Benchmark for KLiTe (P4/nmm)

Volume: calculated: AFQMC on the volume (with the RPA's size correction and r2SCAN+rVV10's curve) 29.42 Å³/atom; r2SCAN+rVV10 29.43 Å³/atom; HSEsol 29.03 Å³/atom; MACE-MPA-0 (machine-learned potential) 30.12 Å³/atom; PBEsol 29.05 Å³/atom; LDA 27.51 Å³/atom; PET-OMAD-S (machine-learned potential) 29.02 Å³/atom; r²SCAN 30.06 Å³/atom; rev-vdW-DF2 29.38 Å³/atom; HSE06 29.98 Å³/atom; SevenNet-l3i5 (machine-learned potential) 30.42 Å³/atom; PET-OMat-S (machine-learned potential) 30.43 Å³/atom; vdW-DF-cx 29.77 Å³/atom; PBE 30.44 Å³/atom | expt.: 30.12 Å³/atom (diffraction)
Lattice constant a: calculated: r²SCAN 4.837 Å; PBEsol 4.775 Å; HSE06 4.826 Å; PBE 4.843 Å | expt.: 4.839 Å (Guinier X-ray powder diffraction)
Lattice constant c: calculated: HSE06 7.721 Å; PBE 7.762 Å; r²SCAN 7.7 Å; PBEsol 7.648 Å | expt.: 7.717 Å (Guinier X-ray powder diffraction)